Calculated properties

| Formula | Symmetry | Functional | Remark | Calculated VBM–CBM gap [eV] | observed |
|---|---|---|---|---|---|
| SrPbTi2O6 | P4mm | r²SCANh | - | 2.6 | Pb0.5Sr0.5TiO3 (alloy): optical gap 3.55 eV (film) |
| SmPt4In | F-43m | DFT-r2SCAN | 4f levels left out | 0.0 | - |
| PbBiO2I | P4/mmm | DFT-HSE06 | - | 1.8 | PbBiO2I (alloy, I4/mmm): band gap 2.34 eV (optical absorption) |
| ordered Ba0.5Sr0.5Zn2P2 | P4/mmm | PBE0 | - | 1.2 | - |